First-principles data

Within PBE, Fe3Sn (space group Pm-3m) is found to have a volume of 14 Å³/atom. Measurements on Fe3Sn (P63/mmc) find a volume of 13.98 Å³/atom (diffraction).

Within r2SCAN+rVV10, ScPbPBr2 (space group P-6m2) (remark: without LO-TO splitting) is found to have a highest zone-center phonon of 394 cm-1.

PtCuAl4 (space group P4/mmm) was studied in MACE-MPA-0 (machine-learned potential), where its bulk modulus equals 106 GPa.

Within r²SCAN, rutile-type zirconium oxide (remark: without LO-TO splitting) is found to have a highest zone-center phonon of 778 cm-1. As measured, ZrO2 (monoclinic, P21/c) has a highest zone-centre phonon of 753 cm⁻¹ (powder, Raman spectroscopy).

Within r²SCAN, Y2PF3 (space group Cmmm) (at 4 GPa) is found to have a longest distance from F to its first shell of neighbours of 2.164 Å and a change in volume of -5.600 %.

Within PET-MAD-S 1.6 (machine-learned potential), NbRu11 (space group R32) is found to have a lowest optical phonon at the zone centre (negative if imaginary) of 109.5 cm⁻¹.

MnRu3 (space group Cmmm) was studied in r²SCAN, where its density of states within about 0.2 eV of the Fermi level equals 0.946 states/eV per atom, its mean Fermi velocity equals 4.942 10⁵ m/s, its spin polarisation near the Fermi level equals 9.73 % and its largest spin moment on one atom equals 3.399 μB.

In2Ga2AlN5 (space group I-4m2) was studied in PET-OMAD-S (machine-learned potential), where its formation energy equals -0.5 eV/atom.

Within r2SCAN+rVV10, ScInSe2Te (space group R3m) is found to have a lowest optical phonon at the zone centre (negative if imaginary) of 17.98 cm⁻¹.

Within PBEsol, Sn2Ge3SiN8 (space group C2/m) (+1.6% uniaxial strain along [100], other dimensions held) is found to have a mean distance to the nearest neighbour of 1.958 Å, a shortest distance from Si to its first shell of neighbours of 1.951 Å and a longest distance from Si to its first shell of neighbours of 1.988 Å.

Within PBE+D4, SrCd2Ag (space group P4/mmm) (remark: doubtful: it includes the strain energy of another functional's geometry) is found to have a formation energy of -0.1 eV/atom.

Within PBE, CuAlTe2 (space group I-42d) is found to have a formation energy of -0.3 eV/atom.